Ag1 Mo1 [P-6m2, No. 187] / PBEsol / N(E) within ~0.2 eV of EF: 0.726 states/eV per atom / average Fermi velocity: 6.003 10⁵ m/s
wüstite (iron(II) oxide) / PBE / N(E) within ~0.2 eV of EF: 0.633 states/eV per atom / average Fermi velocity: 3.205 10⁵ m/s / spin polarization P close to the Fermi level: -96.06 % / highest spin magnetic moment among all atomic sites: 3.577 μB [experiment: ordered moment 4.03 μB (for Fe, for the composition Fe₀.₉₉O, at 8 K, by neutron diffraction, on a powder)]
Mo1 Ni1 [P4/mmm, No. 123] / PBEsol / N(E) within ~0.2 eV of EF: 1.053 states/eV per atom / average Fermi velocity: 3.951 10⁵ m/s / arithmetic mean of the Voigt and Reuss shear moduli: 101.1 GPa / polycrystalline Young's modulus (Hill): 268.8 GPa / elastic modulus C11: 465.2 GPa / elastic modulus C12: 109.9 GPa
Au3 Pd3 Sn2 [Pmm2, No. 25], ε_biax = -2.4% in the (001) plane / r2SCAN+rVV10 / N(E) within ~0.2 eV of EF: 0.393 states/eV per atom
B3 N4 Sc1 [Imm2, No. 44] / LDA / N(E) within ~0.2 eV of EF: 0.192 states/eV per atom
Pt1 Ru3 [R-3m, No. 166], uniaxially strained by -1.5% along [1-100] / PBE / N(E) within ~0.2 eV of EF: 0.997 states/eV per atom / average Fermi velocity: 5.183 10⁵ m/s / E(ε) − E(0): 4.895 meV per atom / uniaxial stress (tension positive): -7.474 GPa
VS2, sheet, -1.5% uniaxial strain in its plane, at right angles to a shortest lattice vector / RPBE / N(E) within ~0.2 eV of EF: 0.313 states/eV per atom / spin polarization P close to the Fermi level: -4.93 % / highest spin magnetic moment among all atomic sites: 0.865 μB
C3 Si5 [Cm, No. 8] / PBEsol / N(E) within ~0.2 eV of EF: 0.109 states/eV per atom
CoNiGeSi [Pmmm], at 3 GPa / PBEsol / N(E) within ~0.2 eV of EF: 0.570 states/eV per atom / average Fermi velocity: 4.648 10⁵ m/s
Co1 Cu1 Sn2 [P-6m2, No. 187], uniaxially strained by -1% along [11-20] / LDA / N(E) within ~0.2 eV of EF: 0.715 states/eV per atom / E(ε) − E(0): 0.570 meV per atom / uniaxial stress (tension positive): -0.968 GPa
TiAs [P63/mmc] / r2SCAN+rVV10 / N(E) within ~0.2 eV of EF: 0.470 states/eV per atom
B2 MgLu [Pm-3m, No. 221] / PBEsol / N(E) within ~0.2 eV of EF: 1.122 states/eV per atom / average Fermi velocity: 3.800 10⁵ m/s
TiMoN [I-4m2] / rSCAN / N(E) within ~0.2 eV of EF: 0.511 states/eV per atom
tungsten mononitride [P6_3mc, No. 186], ε_biax = +3% in the (0001) plane / PBEsol / N(E) within ~0.2 eV of EF: 0.743 states/eV per atom / average Fermi velocity: 3.552 10⁵ m/s / E(ε) − E(0): 27.02 meV per atom / average in-plane normal stress (+ tensile, − compressive): 11.70 GPa
Al4 Co1 Ni1 Pt2 [Pm, No. 6], using the CoPt2NiSi4 cell parameters / revPBE / N(E) within ~0.2 eV of EF: 0.493 states/eV per atom
O1 Sn6 [P-31m, No. 162] / LDA / N(E) within ~0.2 eV of EF: 0.547 states/eV per atom